Calculated properties

* Ag2CuPCl6 (R3, no. 146): SevenNet-0+D3(BJ) (machine-learned potential) cell volume per atom 30.8 Å³ per atom
* AlInAuCuTe4 (I-4, no. 82), +0.8% biaxial strain in the (110) plane: GGA-PBEsol cell volume per atom 29.8 Å³ per atom
* SnSmO (P4/nmm, no. 129): r²SCAN cell volume per atom 22.4 Å³ per atom
* ReNb2Se4Te2 (P3m1, no. 156): rev-vdW-DF2 cell volume per atom 23.5 Å³ per atom
* Sn3Zr2Se10 (C2/m, no. 12), -0.8% uniaxial strain along [010]: LDA cell volume per atom 24.6 Å³ per atom
* Al2AgPd6 (Fmmm, no. 69): GGA-PBEsol cell volume per atom 14.5 Å³ per atom
* CuAgTa (P4/nmm, no. 129), -0.5% uniaxial strain along [100]: r²SCAN cell volume per atom 15.7 Å³ per atom
* KO (P63/mmc): PBEsol+D3(BJ) cell volume per atom 16.5 Å³ per atom; vs observed: KO (Cmce): volume 19.10 Å³/atom (diffraction)
* Ru6Ti5 (Immm, no. 71): r²SCAN cell volume per atom 15.1 Å³ per atom
* RaO (Fm-3m, no. 225): HSE06 cell volume per atom 23.3 Å³ per atom
* Ni5GaSi (P4/mmm): SevenNet-l3i5 (machine-learned potential) cell volume per atom 11.9 Å³ per atom
* C20H16 (P-1, no. 2), at 1.5 GPa: rVV10 (remark: doubtful: the cell isn't fully relaxed) cell volume per atom 8.3 Å³ per atom; vs observed: C20H16 (P-1) at ambient pressure: volume 9.36 Å³/atom (143 K, diffraction)
* Al5Ni4Co (P3m1, no. 156): GGA-PBEsol cell volume per atom 12.5 Å³ per atom
* MoLiNaO4 (I-4, no. 82): GGA-PBEsol cell volume per atom 16.1 Å³ per atom
* Sb4SSe3Te2 (R3m): HSE06+D3 cell volume per atom 28.2 Å³ per atom
* Al3In4Sb2As5 (R3m, no. 160), -2.4% biaxial strain in the (10-10) plane: PET-OMat-S (machine-learned potential) cell volume per atom 27.9 Å³ per atom
* CaCu2GeS4 (I-42m): r²SCAN cell volume per atom 20.4 Å³ per atom
* CoAuAgIn (I-4m2), at 6 GPa: LDA cell volume per atom 15.0 Å³ per atom
* Ga3Co4Fe (R-3m, no. 166), -1% biaxial strain in the (0001) plane: MACE-MPA-0 (machine-learned potential) cell volume per atom 11.7 Å³ per atom
* Al2GaIn2BAs6 (P1, no. 1), Cm order with 50% unlike pairs: PET-OMAD-S+D3(BJ) (machine-learned potential) cell volume per atom 22.0 Å³ per atom
* Sn2PbCaTe4 (Imma, no. 74), Imma order with 62% unlike pairs: r²SCAN cell volume per atom 33.4 Å³ per atom
* CuTa6P2 (P-62m, no. 189): TM cell volume per atom 15.6 Å³ per atom
* Al2GaBN4 (P2/m, no. 10): r²SCAN cell volume per atom 8.2 Å³ per atom
* Y2NiGe6 (Amm2): r²SCAN cell volume per atom 19.1 Å³ per atom